rhombohedral PtCoOSe (space group R3m), (112̄0) surface, 9.2 Å film by DFT (PBE) (remark: doubtful: it includes the strain energy of another functional's geometry) => surface formation energy 0.52 J m⁻²
Y3Ru (space group Pnma) by DFT (PBEsol) => unit-cell parameter a 7.229 Å, unit-cell parameter b 9.070 Å, unit-cell edge length c 6.253 Å, density 5.959 g/cm3, mean nearest-neighbor separation 2.756 Å, shortest interatomic contact 2.695 Å; vs lab value: a = 7.325, b = 9.256, c = 6.337 Å (single crystal, single-crystal X-ray diffraction, on the paper's own axes)
trigonal ordered Ta₀.₅Nb₀.₅C (space group P3), neutral vacant tantalum site (site 1 of 3), 36-atom cell, from the pure elements by r2SCAN meta-GGA => E_f 6.27 eV
hexagonal ordered MgSe₀.₅Te₀.₅ (space group P6̄m2) by DFT (PBE) => unit-cell parameter a 4.051 Å, unit-cell edge length c 6.696 Å, density 4.452 g/cm3, mean nearest-neighbor separation 2.853 Å, mean bond length at the Se site for 6-fold coordination 2.829 Å
rhombohedral Ge₄SnSiN₈ (space group R3m) by DFT (PBE) (remark: doubtful: it includes the strain energy of another functional's geometry) => formation enthalpy 0.05 eV atom⁻¹
tetragonal ordered Hf₀.₅Ti₀.₅O₂ (space group I4̄m2), (100) surface, 5.8 Å film by PBE+U (remark: doubtful: the cells may differ in a second way, such as a distortion that only some of them made, so their differences needn't come from the stated change) => surface formation energy 0.86 J m⁻²
Ge (space group Ia-3) by r2SCAN meta-GGA => near-Fermi-level density of states (DOS, window half-width ≈ 0.4 eV) 0.191 states/eV per atom
orthorhombic ordered NiGe₀.₅Si₀.₅ (space group Pmn2₁), (100) surface, 8.4 Å film by DFT (PBE) => near-Fermi-level density of states (DOS, window half-width ≈ 0.2 eV) 0.445 states/eV per atom
Co2Ag (space group P-3m1), Au substituting for Co, 25% Au by r2SCAN meta-GGA => near-Fermi-level density of states (DOS, window half-width ≈ 0.4 eV) 0.736 states/eV per atom, spin polarization near the Fermi level -65.77 %, total spin magnetic moment of the cell 5.755 μB, largest atomic spin magnetic moment 2.137 μB
hexagonal ordered Zr₂In₀.₅Ga₀.₅ (space group P6̄m2) by MACE-MPA-0 (machine-learned potential) => C44 50.88 GPa, maximum zone-centre vibrational frequency of the computational cell 197.8 1/cm
MgCdTe2 (space group R3m), (11-20) surface, 11.4 Å film by PBEsol+D3(BJ) => E_vac − E_VBM 5.52 eV
trigonal In₃GaAl₂As₆ (space group P3m1) by PBEsol+D3(BJ) => calculated HOMO-LUMO gap 0.059 eV
rhombohedral ordered Sc₀.₅In₀.₅N (space group R3̄m), neutral vacant indium site, under +2% of biaxial strain in the (0001) plane ({111} on the underlying cubic axes), 28-atom cell by DFT (PBEsol) (remark: doubtful: the moment doesn't fit the electron count, so bands are partly filled on this k-mesh) => total spin magnetic moment of the cell 0.704 μB, largest atomic spin magnetic moment 0.074 μB
tetragonal SrCaPCl (space group P4/mmm), (110) surface, 15.2 Å film by r2SCAN meta-GGA => conduction band minimum below the vacuum level 2.48 eV
tetragonal KLaIrO₄ (space group I4mm), nitrogen incorporated on the oxygen sublattice (next to 1 Ir), 25% N by MS2 (remark: doubtful) => near-Fermi-level density of states (DOS, window half-width ≈ 0.4 eV) 0.767 states/eV per atom
AuCu3-type MgPd₃, (111) surface, 6.8 Å film by DFT (PBE) (remark: doubtful: it includes the strain energy of another functional's geometry) => surface formation energy 1.21 J m⁻²